[r2SCAN+U] CaLaFeO4 in I4mm: average Bader volume per Ca atom = 12.2 Å3, average Bader volume per La atom = 18.0 Å3, average Bader volume per Fe atom = 7.1 Å3, average Bader volume per O atom = 13.5 Å3
[r2SCAN] ZrSc3C2Se2 in P3m1: ε_2^inter(3 eV) = 9.7, ε_2^inter(5 eV) = 9.9
[r2SCAN] RuNiMo in P2_1/m: electronic DOS at the Fermi energy = 0.77 per eV per atom
[r2SCAN] GaCuZrSc in F-43m: Ga 4s electron count per atom (filled states) = 1.2, occupied Ga 4s band centre relative to E_F = -6.79 eV, Ga 4p electron count per atom (filled states) = 2.7, occupied Ga 4p band centre relative to E_F = -2.37 eV
[r2SCAN+U] MnMgLa2O6 in R-3: hole eff. mass (ab plane) = 4.8 m₀, hole effective mass along the c axis = 1.9 m₀
[r2SCAN+rVV10] CuAu-ordered Ga2SbAs in P-4m2: principal component of the electric field gradient at the gallium site = -1.10 ×10²¹ V/m², EFG asymmetry (Ga) = 0.43, absolute value of eQV_zz/h at the gallium nucleus = 4.55 MHz, frequency of the uppermost Ga NQR line = 2.34 MHz, principal component of the electric field gradient at the antimony site = 3.07 ×10²¹ V/m², EFG asymmetry (Sb) = 0.00
[r2SCAN+rVV10] N3H10PO2S in P-1: H 1s electron count per atom (filled states) = 0.5, occupied H 1s band center relative to the valence band maximum = -7.80 eV, S 3p electron count per atom (filled states) = 4.8, occupied S 3p band center relative to the valence band maximum = -0.97 eV
[r2SCAN+rVV10] C7H10O5 in P1: effective hole mass along a direction tilted 9° from the normal to the a–b plane = 15 m₀, effective mass of holes normal to the (010) plane = 19 m₀, hole effective mass m_h* at 3° from [100] = 29 m₀
[r2SCAN] PtDyGe2 in Immm: K_0 = 125 GPa
[r2SCAN] Ga7Au4Mg3 in C2/m: electronic DOS at the Fermi energy = 0.29 per eV per atom
[r2SCAN] Mo12Ge3Si in Pmmm: Mo 4d electron count per atom (filled states) = 5.3, occupied Mo 4d band centre relative to E_F = -3.11 eV, Ge 4s electron count per atom (filled states) = 1.2, occupied Ge 4s band centre relative to E_F = -10.41 eV, Ge 4p electron count per atom (filled states) = 2.9, occupied Ge 4p band centre relative to E_F = -4.52 eV
[r2SCAN+rVV10] PtTl2I5 in Fmmm: principal component of the electric field gradient at the thallium site = -14.6 ×10²¹ V/m², EFG asymmetry (Tl) = 0.44
[r2SCAN] PtLaGeO in P4/nmm: electronic DOS at the Fermi energy = 0.29 per eV per atom
[r2SCAN+rVV10] Bi4Ca4Sr3 in Immm: principal component of the electric field gradient at the calcium site = -1.62 ×10²¹ V/m², EFG asymmetry (Ca) = 0.31, absolute value of eQV_zz/h at the calcium nucleus = 1.60 MHz, frequency of the uppermost Ca NQR line = 0.340 MHz
[r2SCAN+U] orthorhombic FeRbO2: maximum integrated spin magnetization within an atomic sphere = 3.67 μB, E(best non-AM order) − E(best AM order) = -72 meV per magnetic atom [lab value: ordered moment 3.925 μB (for Fe, neutron powder diffraction)]
[r2SCAN] PtRhNi2W in P2_1/m: V/N = 13.1 Å³ per atom
[r2SCAN] Al3Cu2CoZrHf2 in Amm2: K_0 = 144 GPa
[r2SCAN] AuAgCuMg in F-43m: reflectance at 450 nm = 45 %, reflectance at 550 nm = 83 %, reflectance at 633 nm = 94 %, reflectance at 650 nm = 94 %
[r2SCAN] Rh3Mg2Ce in P-3m1: Ce 5d electron count per atom (filled states) = 2.8, occupied Ce 5d band centre relative to E_F = -3.25 eV, Ce 4f electron count per atom (filled states) = 1.1, occupied Ce 4f band centre relative to E_F = -1.89 eV, Rh 4d electron count per atom (filled states) = 8.5, occupied Rh 4d band centre relative to E_F = -2.57 eV
[r2SCAN] NiTiP in P2_1/m: reflectance at 450 nm = 49 %, reflectance at 550 nm = 51 %, reflectance at 633 nm = 52 %, reflectance at 650 nm = 51 %
[r2SCAN+U] Co2Sr5F16 in Ccce: electron effective mass for density of states calculations = 20 m₀, conduction-band effective DOS at 300 K = 2.2e+21 per cm³, energy offset of the next same-spin conduction band = 0.00 eV, hole eff. mass = 36 m₀, hole density-of-states effective mass = 17 m₀, N_V (300 K) = 1.8e+21 per cm³
[r2SCAN] YTi2Pd8 in C2/m: real part ε_1 of the complex permittivity for 633 nm light = 5.9, dielectric loss factor ε″ at 633 nm wavelength = 24
[r2SCAN+rVV10 shifted to the HSE06 gap] Ca6Pb2NCl in Fm-3m: α_direct at λ = 589 nm = 39 per μm, theoretical maximum power conversion efficiency of a 0.5 μm thick solar cell from direct absorption = 14.3 %
[r2SCAN] Pd2TbGe in Pnma: lightness in the CIE L*a*b* color space = 78, CIELAB red-green coordinate a* = -2, CIELAB b* = 7, CIE 1976 a,b chroma = 7